Compound & Symmetry & System & Method & Remark & Calculated lowest direct band-gap energy E$_{dir}$ [eV] & experiment \\
\hline
AgGaSeS & I2$_{1}$2$_{1}$2$_{1}$, no. 24 & -3% (001) biaxial strain, out-of-plane dimension fixed & PBE0@PBE & - & 2.715 & AgGaSeS (alloy, I-42d): band gap 2.33 eV (nanostructure, UV-vis absorption edge extrapolation) \\
orthorhombic SnSe & Pnma, no. 62 & +1.5% [100] uniaxial strain & GW (G0W0 from PBE) & doubtful: the k-points may have missed a band edge, or a crossing of bands & 0.934 & unstrained SnSe (orthorhombic layered Pmcn, Pnma): smallest direct gap 1.05 eV (300 K, polarised white-light reflection/transmission) \\